{"compound": "copper cadmium gallium telluride CuCd₂GaTe₄", "space_group": "No. 31", "system": "neutral point defect V_Cu, Cu-rich", "method": "r²SCAN", "formation energy [eV]": 0.4}
{"compound": "zinc hafnium oxide ZnHfO₃", "space_group": "No. 161", "method": "r²SCAN", "modulus of elasticity in shear [GPa]": 83, "Young's modulus (Y) [GPa]": 217}
{"compound": "barium zinc antimonide Ba₂ZnSb₂", "space_group": "No. 72", "system": "(010) facet", "method": "r2SCAN+rVV10", "surface formation energy [J m⁻²]": 0.4}
{"compound": "alpha-NaFeO2-type HfN₂Sr", "space_group": "No. 166", "method": "r²SCAN", "calculated bandgap energy [eV]": 0.6}
{"compound": "CuLa₃S₇Si", "space_group": "No. 173", "system": "(303̄1) facet", "method": "r2SCAN+rVV10", "remark": "perhaps lowered by a distortion", "surface formation energy [J m⁻²]": 0.9}
{"compound": "intermetallic Mn₃Pd₇", "space_group": "No. 12", "method": "revTPSS", "largest atom-resolved magnetic moment [μB]": 3.92, "magnetisation μ0M [T]": 0.00, "absolute value of the spin polarization at EF [%]": 0.00, "energy advantage of parallel spin alignment over the best alternative arrangement [meV per magnetic atom]": -87}
{"compound": "triclinic CaO₅Si₂", "method": "r2SCAN+rVV10", "incompressibility [GPa]": 138, "measured": "CaO5Si2 (C2/c): bulk modulus = 178.2 GPa (single crystal, single-crystal X-ray diffraction to 5.9 GPa)"}
{"compound": "intermetallic PrNiSn₂", "space_group": "No. 63", "method": "r²SCAN", "remark": "4f moments left out", "magnetization M [Bohr magnetons per atom]": 0.0}
{"compound": "dolomite-type barium titanium borate", "method": "DD-r2SCANH with spin-orbit coupling", "calculated bandgap energy [eV]": 5.6}
{"compound": "kyawthuite (bismuth antimonate)", "space_group": "No. 15", "method": "r²SCAN", "average volume per atom [A^3/atom]": 13, "measured": "volume = 12.86 Å³/atom (293 K, diffraction)"}
{"compound": "Ag32Zr8OSe31", "space_group": "Cm", "method": "HSEsol", "average volume per atom [A^3/atom]": 25}
{"compound": "majindeite (Mg₂Mo₃O₈)", "method": "r²SCAN", "average volume per atom [A^3/atom]": 11, "measured": "volume = 10.93 Å³/atom (293 K, diffraction)"}
{"compound": "intermetallic HoPt₇", "space_group": "No. 225", "method": "r²SCAN", "modulus of elasticity in shear [GPa]": 62, "Young's modulus (Y) [GPa]": 170}
{"compound": "lithium tin selenide LiSn₂Se₃", "space_group": "No. 71", "system": "(010) facet", "method": "r2SCAN+rVV10", "WF [eV]": 4.4}
{"compound": "SrPtTeO6", "space_group": "P312", "method": "r²SCAN", "calculated density [g/cc]": 6.56, "formation energy with respect to competing phases [meV per atom]": -56, "cohesive energy of the solid [eV atom⁻¹]": 4.55}
{"compound": "SrAg4In8", "space_group": "I4/mmm", "system": "(110) surface", "method": "r²SCAN", "surface formation energy [J m⁻²]": 0.6}
{"compound": "ClFRb", "space_group": "No. 123", "system": "(110) facet", "method": "r2SCAN+rVV10", "semi-local DFT ionization potential (IP) [eV]": 5.87, "electron affinity χ from a semilocal functional [eV]": 2.92}
{"compound": "lithium thulium telluride LiTmTe₂", "space_group": "No. 164", "method": "r2SCAN+rVV10", "average volume per atom [A^3/atom]": 28}
{"compound": "BGGSe", "space_group": "No. 1", "method": "evGW0 from r2SCAN", "minimum vertical QP gap in eigenvalue-only self-consistent GW with fixed W (evGW0) [eV]": 3.40, "measured": "BaGa2GeSe6 (R3): band gap = 2.81 eV"}
{"compound": "platinum indium antimonide Pt₂InSb", "space_group": "No. 187", "method": "r2SCAN+rVV10", "calculated density [g/cc]": 12.92, "formation energy with respect to competing phases [meV per atom]": -2, "cohesive energy of the solid [eV atom⁻¹]": 4.98, "density of states at the Fermi level [per eV per atom]": 0.36}
{"compound": "orthorhombic beryllium silicon nitride", "method": "HSE", "calculated bandgap energy [eV]": 6.5}
{"compound": "Zr3Nb2Ge3", "space_group": "P63/mcm", "method": "RPBE", "remark": "−1.99 eV on another face", "energy of adsorption of CO (GGA-RPBE) [eV]": -2.323}
{"compound": "potassium rhenium nitride K₃ReN₃", "space_group": "No. 14", "method": "r²SCAN", "calculated density [g/cc]": 4.18, "formation energy with respect to competing phases [meV per atom]": -38, "cohesive energy of the solid [eV atom⁻¹]": 3.96}
{"compound": "magnesium gallium nitride Mg₄Ga₂N", "space_group": "No. 141", "method": "r²SCAN", "ΔEf [eV atom⁻¹]": -0.4}